DFT results

* GeMg3Se4 (Cmmm, no. 65): r²SCAN density 4.53 g/cm3, formation energy ΔEcp relative to the most competing phases 70 meV per atom, energy of cohesion 3.49 eV per atom
* As6Ru7Th4 (Im-3m, no. 229): GGA-PBEsol density 11.55 g/cm3, formation energy ΔEcp relative to the most competing phases -37 meV per atom, DOS at EF 0.36 per eV per atom
* InGaAlBiSb2 (P3m1), (11-20) surface: r²SCAN E_vac − E_VBM 4.67 eV
* Bi2S4Sn (Pnma, no. 62): r²SCAN heat of formation -0.41 eV per atom
* La2O3 (Cmc21, no. 36): HSE highest zone-centre vibrational wavenumber from HSE06, excluding the LO shift 559 cm⁻¹ [measured: La2O3 (P-3m1): highest zone-centre phonon = 408 cm⁻¹ (single crystal, Raman spectroscopy)]
* AgBiSnSe3 (P3m1): HSE (remark: without spin-orbit coupling) computed band gap Eg 0.45 eV
* AsILi4Se4 (I-4, no. 82), non-spin-polarized: r²SCAN heat of formation -0.94 eV per atom
* CaSn4Te5 (I4/m, no. 87): r2SCAN+rVV10 net magnetization 0.00 μ_B/atom
* FeLiMg2O4 (Pmn21, no. 31): r2SCAN+U+rVV10 modulus of rigidity 41 GPa, E-modulus 109 GPa
* CrB-type VB (Cmcm), spin-orbit: if heavy: linear response in r2SCAN λep 0.20
* P2O5 (P41212), temperature: 300, grain: 20: r²SCAN lattice thermal conductivity along the c axis at 300 K (BTE, r2SCAN) 26.42 W/m-K
* F6MoO2Sn (Amm2, no. 38): r2SCAN+U+rVV10 modulus of rigidity 43 GPa, E-modulus 103 GPa
* HfN4TiZn2 (Pc, no. 7), (012)-oriented surface: r²SCAN surface energy σ 1.80 J m⁻²
* Fe2S4Sn (P-42m, no. 111): r²SCAN density 3.83 g/cm3, formation energy ΔEcp relative to the most competing phases 34 meV per atom, energy of cohesion 3.99 eV per atom [measured: Fe2S4Sn (distorted inverse spinel, I41/a): density = 4.32 g/cm³ (single crystal, X-ray density, X-ray diffraction)]
* Bi4La2O9 (C2, no. 5): at 0 K, r2SCAN largest clamped electro-optic coefficient 8.14 pm/V, largest clamped electro-optic figure of merit n³r/ε with ε along the field 3.46 pm/V, clamped n³r along the optimal direction 107.3 pm/V
* CNaNb2S2 (P63/mmc, no. 194): GGA-PBEsol average volume per atom 15.3 Å³ per atom
* MgPo (P63/mmc, no. 194), temperature: 900, bands: hse06, carriers: electrons, doping: 19: AMSET without the carriers' screening of phonons (r2SCAN's bands fitted to HSE06's, with spin-orbit coupling) AMSET-predicted Seebeck coefficient α at 900 K for 10¹⁹ cm⁻³ electron doping -176 μV/K, AMSET power factor at 900 K and optimal electron doping 17.9 μW/(cm K²), AMSET-calculated best-axis power factor (PF) at 900 K, maximized over electron concentration 20.2 μW/(cm K²), thermoelectric power factor (PF) anisotropy ratio, best/worst axis, with electron doping optimised for the best axis (AMSET, T = 900 K) 1.2, peak n-type ZT at 900 K with an assumed lattice thermal conductivity 0.60
* As6Cd5Si2 (P212121, no. 19), (001)-oriented surface: r2SCAN+rVV10 surface energy σ 0.46 J m⁻²
* BeCuF4 (P21/c, no. 14): HSE06, on the structure from r2SCAN+U+rVV10, of the electrons alone, at long wavelengths refractive index (RI) 1.448, birefringence magnitude 0.031
* Cl6KV (R-3, no. 148), (3-2-12)-oriented surface: r2SCAN+rVV10 surface energy σ 0.21 J m⁻²
* Li3P (Fm-3m): r2SCAN+rVV10 net magnetization 0.00 μ_B/atom
* AlSb (Cm, no. 8): r2SCAN+rVV10 average volume per atom 30.5 Å³ per atom [measured: AlSb (F-43m): volume = 28.86 Å³/atom (diffraction)]
* BiGaO3 (Pc, no. 7): r²SCAN heat of formation -1.67 eV per atom
* AgAs2KSe6Zn2 (I222, no. 23), temperature: 300: r²SCAN LTC in the direction of easiest heat flow at 300 K from the phonon Boltzmann equation at the r2SCAN level 0.56 W/m-K, κL (avg., isotopically pure, 300 K, r2SCAN-BTE) 0.53 W/m-K, fractional four-phonon contribution to the inverse lifetime of heat-carrying phonons at 300 K from Boltzmann transport theory at the r2SCAN level 25.5 %, κ-weighted median phonon MFP (r2SCAN, BTE, 300 K) 15.2 nm, BTE-calculated LTC along the a axis at 300 K using r2SCAN 0.45 W/m-K, b-axis κl at T = 300 K obtained by solving the BTE with the r²SCAN functional 0.56 W/m-K